Calculated properties

| Formula | Space group | Method | Result | experiment |
|---|---|---|---|---|
| post-perovskite IrCaO<sub>3</sub> | - | DFT-r2SCAN | cell volume per atom 11.3 Å³ per atom | volume = 11.34 Å³/atom (diffraction) |
| CrCsS<sub>2</sub> | #2 | DFT-r2SCAN | mass per unit volume 3.35 g/cc; E<sub>coh</sub> 3.67 eV atom⁻¹ | - |